PBEsol gives LiKCs2Cl4 (P4mm, No. 99) a hole mass (harmonic mean over directions) of 1.864 m_e.
GFN1-xTB (tight binding) gives Mo3NaSe3 (P63/m, No. 176) (-0.5% biaxial strain parallel to (11-20)) an energy relative to the unstrained cell of 0.449 meV/atom and a mean in-plane stress, positive in tension of -0.783 GPa.
PBEsol gives Mn2AuIn (P4/mmm) a volume of 16.2 Å³/atom.
LDA predicts that beta-NbRu has a volume of 15.2 Å³/atom. In experiments on it, the volume is 16.14 Å³/atom (diffraction).
PET-OMat-S (machine-learned potential) gives Pt2LaZn (P4/mmm) an elastic constant C44 of 24.96 GPa and a Poisson's ratio (Hill average) of 0.397.
r2SCAN predicts that Cu5Pd5EuK (Cmm2, No. 35) has a largest spin moment on one atom of 6.712 μB.
PBEsol predicts that L10 NiFe (P4/mmm) has a lattice constant a of 2.468 Å, a lattice constant c of 3.534 Å, a density of 8.835 g/cm³, a mean distance to the nearest neighbour of 2.468 Å, a shortest distance from Ni to its first shell of neighbours of 2.468 Å and a longest distance from Ni to its first shell of neighbours of 2.484 Å. As measured, NiFe (P4/mmm) has a = 2.533, c = 3.582 Å (tetrataenite, X-ray diffraction). As measured, NiFe (tetrataenite, P4/mmm) has a density of 8.275 g/cm³ (calculated from cell).
PBE+D3(BJ) predicts that ScOBiS2 (P4/nmm, No. 129) (remark: without LO-TO splitting) has a top optical phonon of 527 cm-1.
PBE predicts that Os2RbSe6 (Fd-3m, No. 227) has a volume of 28.6 Å³/atom.
PBE predicts that NiPtSi2 (Pmn21, No. 31) (uniaxial strain ε = +3% along [010]) has a volume of 14.0 Å³/atom.
PBE gives AlGa2ScO6 (Cm, No. 8) (-0.75% biaxial strain parallel to (100)) a mean electron mass of 0.34 m_e.
r2SCAN gives WTiO4 (Cmmm, No. 65) (-2.4% biaxial strain parallel to (001)) a density of states within about 0.2 eV of the Fermi level of 0.634 states/eV per atom.
PBE predicts that HfV3S4O4 (Cmmm) has an energy of formation of -1.61 eV/atom.
HSE06@PBE predicts that PbRb2O3 (Cmcm, No. 63) (uniaxial [100] strain of +1.6%, laterally clamped) has a theoretical band gap of 2.73 eV.
r2SCAN predicts that TiO2(B) (under 2 GPa pressure) has a volume of 11.8 Å³/atom. Experiment gives TiO2 (P42/mnm) at ambient pressure a volume of 10.38 Å³/atom (diffraction).
PBE gives M'-YTaO4 (P2/c) a hole mass (harmonic mean over directions) of 2.057 m_e.
PBE predicts that AlGaLu2O6 (Cm, No. 8) has a mean electron mass of 0.35 m_e.
LDA predicts that Ga2InAs3 (P3m1, No. 156) has a volume of 23.9 Å³/atom.
PET-OMat-S (machine-learned potential) gives GaInN2 (Pmn21, No. 31) (+2% biaxial strain parallel to (001)) an energy relative to the unstrained cell of 9.944 meV/atom and a mean in-plane stress, positive in tension of 5.575 GPa.
PBEsol+U gives Cr2InAgO8 (I-4, No. 82) (remark: doubtful) a hole mass (harmonic mean over directions) of 2.272 m_e.
PET-OMat-S (machine-learned potential) predicts that In2Cu2AgNi3 (Pmm2, No. 25) (remark: without LO-TO splitting) has a top optical phonon of 225 cm-1.
PBE+D3(BJ) gives SnAl2MgO6 (P-3m1, No. 164) (-1% biaxial strain parallel to (0001)) a lattice constant a of 3.069 Å, a lattice constant c of 13.73 Å, a density of 4.345 g/cm³, a mean distance to the nearest neighbour of 1.884 Å, a shortest distance from Mg to its first shell of neighbours of 2.089 Å and a longest distance from Mg to its first shell of neighbours of 2.089 Å.
rVV10 predicts that hexagonal graphite (C) (remark: doubtful) has a lattice constant c of 6.734 Å. In experiments on it, a = 2.461, c = 6.707 Å (graphite α, hexagonal, 293 K).
SevenNet-0 (machine-learned potential) predicts that SnGe3SeTe3 (Cm, No. 8) (remark: without LO-TO splitting) has a top optical phonon of 171 cm-1.